First-principles data

DFT-PBEsol gives SrNiTeO₆ in P312 an average volume per atom of 13.2 A^3/atom.
DFT (r2SCAN) gives Ba₄ZrSnO₈ in Cmmm (remark: doubtful: the cell and its end members may not have kept one structure) an energy of mixing ΔE_mix (reference states: Ba₂ZrO₄ and Ba₂SnO₄, both in space group I4/mmm) of -7.645 meV/atom.
PBEsol+SOC gives TiNiIn in P6₃/mmc an electronic DOS in a window of about ±0.2 eV centered on the Fermi energy of 0.772 states/eV per atom.
HSE06+BSE gives dolomite-type SrMgC₂O₆ (+1% equibiaxial strain in (0001)) a binding energy of the first direct exciton of 3.096 eV, an E_opt (first bright exciton) of 6.404 eV and a n(589 nm) with excitonic effects of 1.704.
MACE-MPA-0 (machine-learned potential) gives Sn₅GeSi₃C₃ in Cm an arithmetic mean of the Voigt and Reuss shear moduli of 33.49 GPa, a Young's modulus E in the Hill approximation of 89.37 GPa, a max. Γ phonon freq. (computed cell) of 494.9 cm-1, an energy of mixing ΔE_mix (reference states: Ge₂SiC and Sn₂SiC, both in space group R3m) of -34.11 meV/atom, a Poisson's ratio (Voigt–Reuss–Hill average) of 0.334 and a Vickers hardness predicted by an empirical model of 5.057 GPa.
DFT (r2SCAN) gives Cd₂Sc₃InO₈ in R-3m an average high-frequency dielectric constant of 4.197, an orientationally averaged refractive index in the long-wavelength limit of 2.049 and an optical birefringence (extraordinary minus ordinary) of 0.005.
DFT (r2SCAN) gives SrAlPt₂Ga₄ in Amm2 an electronic DOS in a window of about ±0.2 eV centered on the Fermi energy of 0.346 states/eV per atom.
DD-r2SCANH gives Cs3PS3 in R3m a computed energy band gap of 4.21 eV.
r2SCAN+D3(BJ) gives InGa₅Te₃Se₃ in Cm (uniaxially strained by +2% along [010]) (remark: without LO-TO splitting) a highest Γ-point phonon frequency of 291 cm-1.
DFT-PBEsol gives NbZn in P4/mmm a formation energy of -0.09 eV atom⁻¹.
DFT (r2SCAN) predicts that PtCo₄Pd in P2/m (remark: without LO-TO splitting) has a highest Γ-point phonon frequency of 288 cm-1.
WC gives SnPtO₄ in Fdd2 an average volume per atom of 11.5 A^3/atom.
hybrid DFT (HSE06) predicts that KNaMg₂As₂ in P4mm has a c33 of 38.96 GPa, a c44 of 9.59 GPa, a Poisson's ratio (Voigt–Reuss–Hill average) of 0.274, an aggregate compressional wave velocity VP of 4.265 km/s, a S-wave velocity of the polycrystalline material of 2.379 km/s and a Debye temperature from elastic constants of 269.2 K.
DFT (r2SCAN) predicts that Ba₄N₂HBr in R-3m (+0.75% equibiaxial strain in (0001)) has a lattice parameter along the a axis of 4.107 Å, a length of lattice vector c of 44.21 Å, a calculated density of 5.078 g/cm^3, an average nearest-neighbor distance of 2.904 Å, a minimum first-shell distance around Br of 3.451 Å and a distance from bromine to the furthest atom in its first coordination sphere of 3.451 Å.
hybrid DFT (HSE06) predicts that Y₂CuAgSn in Pm has an average volume per atom of 22.7 A^3/atom.
PET-OMat-S (machine-learned potential) gives Sr₄Sn₂Si₃Ge in Cm a formation energy of -0.48 eV atom⁻¹.
LDA+SOC gives NaLi₃ZrSe₄ in P-43m (remark: doubtful) a directionally averaged hole effective mass (harmonic mean) of 1.739 m₀.
MACE-MPA-0 (machine-learned potential) gives α-SnS in Pnma an average volume per atom of 26.1 A^3/atom. Experimentally, SnS (Pnma) has a volume of 24.19 Å³/atom (diffraction).
B3PW91 predicts that Bi₂CrInO₆ in R3 has a largest on-site spin moment of 2.837 μB.
DFT-PBEsol predicts that Ti₂Se in P4/nmm (remark: doubtful) has a phonon-limited in-plane resistivity ρab at 300 K of 56.31 μΩ·cm, a c-axis resistivity due to electron-phonon scattering at 300 K of 119.3 μΩ·cm, an EPC constant λ of 0.267 and an electron MFP at 300 K of 5.858 nm.
hybrid DFT (HSE06) gives ZrRhPdAg in Pmmm an average volume per atom of 16.2 A^3/atom.
DFT (LDA) gives magnesia in P4₂/mnm (-1.5% [110] uniaxial strain, lateral dimensions fixed) a computed energy band gap of 3.48 eV. When unstrained MgO (rocksalt, Fm-3m) is measured, the band gap is 7.5 eV (direct).
DFT (r2SCAN) predicts that LaTi2Mn3 in P4/mmm (remark: doubtful) has a S-wave velocity of the polycrystalline material of 2.430 km/s and a Debye temperature from elastic constants of 301.2 K.
DFT (r2SCAN) gives ZrSnTe in P4/nmm an average volume per atom of 24.6 A^3/atom.